DFT results

Calculations on tetragonal CoNiAl (I4mm, No. 107) with SevenNet-l3i5 (machine-learned potential) (remark: doubtful: it relaxed to a cell whose proportions differ from the given one's by over 8%) yield a formation energy of -0.37 eV atom⁻¹.

With DFT (PBEsol), we obtain for orthorhombic LuYSc2O6 (Imm2, No. 44) a theoretical direct band gap of 3.390 eV.

With WC, we obtain for trigonal AuInSn2 (P-3m1, No. 164) a V/N of 26.1 Å^3/atom.

Calculations on orthorhombic CdHgBe3Se5 (Imm2, No. 44) (uniaxial strain ∥ [100]: -2.4%) with vdW-DF2 yield a theoretical direct band gap of 1.265 eV.

Calculations on tetragonal ordered Ba0.5Ca0.5NbO3 (P4/mmm, No. 123) with SevenNet-0 (machine-learned potential) yield a V/N of 13.8 Å^3/atom.

Calculations on orthorhombic ordered Ca0.5Sr0.5TiO3 (Pmm2, No. 25) ((001) in-plane biaxial strain of -0.5%) with r²SCANh yield a theoretical Eg of 3.35 eV.

With DFT (PBE), we obtain for rhombohedral Li2Pd3SeO8 (R-3m, No. 166) (using the Li2Pd3TeO8 cell parameters) an electronic density of states near the Fermi level (within about 0.4 eV) of 0.454 states/eV per atom.

With DFT (PBE), we obtain for monoclinic ordered Sc0.5In0.25Al0.25N (C2/m, No. 12) (uniaxial strain ∥ [100]: +2.4%) a d_max from In to its first coordination shell of 2.333 Å and a mean transverse normal strain of -0.420 %.

Calculations on orthorhombic Zr3WRu2Si3 (Amm2, No. 38) (ε_biax = +3% in the (001) plane, all other strains zero) with DFT (PBE) yield a mean NN distance of 2.640 Å, a min. Ru–1NN distance of 2.497 Å and a d_max from Ru to its first coordination shell of 3.105 Å.

With PET-OMat-S (machine-learned potential), we obtain for hexagonal ordered Sn0.5Ge0.5 (P6_3mc, No. 186) a formation energy of 0.03 eV atom⁻¹.

Calculations on Sr2AlNbO6 (P4/mmm) with DFT (PBE) yield a theoretical direct band gap of 1.162 eV.

When SiO2 (P41212) is measured, the volume is 14.27 Å³/atom (diffraction). Calculations on α-cristobalite SiO2 (P41212) with MACE-MPA-0+D3(BJ) (machine-learned potential) yield a V/N of 14.0 Å^3/atom.

With PET-MAD-S 1.6 (machine-learned potential), we obtain for hexagonal Y3CdAlS7 (P6_3, No. 173) ((0001) in-plane biaxial strain of -0.75%) a total energy per atom referenced to zero strain of 0.749 meV atom⁻¹ and an average in-plane stress (tensile positive) of -0.755 GPa.

Calculations on rhombohedral Co3Ir2Si10 (R-3m, No. 166) ((010) in-plane biaxial strain of -1.6%) with r2SCAN meta-GGA yield an electronic density of states near the Fermi level (within about 0.4 eV) of 0.299 states/eV per atom, a total energy per atom referenced to zero strain of 6.910 meV atom⁻¹ and an average in-plane stress (tensile positive) of -5.104 GPa.

Calculations on orthorhombic MgHg2S3 (Pmn2_1, No. 31) with DFT (PBEsol) (remark: doubtful: the gap is so narrow that the bands may be inverted) yield a conduction-band effective mass of 0.07 m₀.

With DFT (PBE), we obtain for tetragonal SrCo2P2 (I4/mmm, No. 139) (uniaxial strain ∥ [001]: +1.6%) a magnetization M of 0.12 μB per atom.

With r2SCAN meta-GGA, we obtain for rhombohedral Li2SbNbO6 (R-3, No. 148) (uniaxial strain ∥ [11-20]: +2%) (remark: doubtful: it includes the strain energy of another functional's geometry) a total energy per atom referenced to zero strain of 3.222 meV atom⁻¹.

Calculations on trigonal ordered WS0.5SeTe0.5 (P3m1, No. 156) (ordered, space group P3m1, 9% unlike pairs) with r²SCAN+D3(BJ) yield a length of lattice vector a of 3.319 Å, a cell parameter along the c axis of 13.16 Å, a D_calc of 9.069 g cm⁻³ and a mean NN distance of 2.526 Å.

Calculations on orthorhombic ordered In0.5Al0.5P0.5As0.5 (Pmm2, No. 25) with HSE06@PBE yield a theoretical direct band gap of 1.818 eV.

Calculations on Si3Ge5 (P-43m) (+0.5% biaxial strain in the (001) plane) with DFT (PBE) yield a total energy per atom referenced to zero strain of 0.496 meV atom⁻¹ and an average in-plane stress (tensile positive) of 0.702 GPa.

Calculations on YLuSi2O7 (C2/m) (-0.5% biaxial strain in the (100) plane) with DFT (PBEsol) yield a V/N of 12.7 Å^3/atom.

With r2SCAN meta-GGA, we obtain for rhombohedral BiFeO3 (R3c, No. 161) (under 2.5 GPa) a lowest optical phonon frequency at Γ (imaginary shown as negative) of 86.28 cm⁻¹.

Calculations on VSnAs2Cl2 (P2/m) (at 2 GPa) with rVV10 yield an electronic density of states near the Fermi level (within about 0.2 eV) of 0.543 states/eV per atom, a spin polarisation near the Fermi level of 39.55 % and a highest spin magnetic moment among all atomic sites of 0.761 μB.

Calculations on W6PtAl (Pm-3) with EAM (force field) yield a V/N of 16.7 Å^3/atom.

Calculations on monoclinic CoFe3B4 (Pm, No. 6) ((010) in-plane biaxial strain of -1.2%) with DFT (PBE) yield a magnetization M of 0.42 μB per atom.

Calculations on a sheet of GeSe2 with DFT (PBE) yield a formation energy of -0.14 eV atom⁻¹.

With DFT (PBE), we obtain for tetragonal Al3As2Sb (I-4m2, No. 119) a length of lattice vector a of 4.172 Å, a cell parameter along the c axis of 17.69 Å, a D_calc of 3.803 g cm⁻³ and a mean NN distance of 2.533 Å.

With DFT (PBEsol), we obtain for Ta2Nb2AsP3 (C2) a V/N of 15.9 Å^3/atom.

Calculations on LiAuPbAl (F-43m) with WC yield an electronic density of states near the Fermi level (within about 0.2 eV) of 0.420 states/eV per atom and an average band velocity magnitude at EF of 9.086 10⁵ m/s.

Calculations on Al2PAs (R3m) with GFN1-xTB (tight binding) yield a V/N of 21.5 Å^3/atom.

Calculations on monoclinic TiPtIr2Si4 (Pm, No. 6) (uniaxial strain ∥ [001]: -1.5%) with DFT (PBEsol) yield an electronic density of states near the Fermi level (within about 0.2 eV) of 0.422 states/eV per atom, a total energy per atom referenced to zero strain of 1.663 meV atom⁻¹ and a stress along the uniaxial loading direction (positive for tension) of -2.408 GPa.

With DFT (PBEsol), we obtain for monoclinic ordered Sn0.5Ge0.25Si0.25N (Cm, No. 8) a V/N of 13.1 Å^3/atom.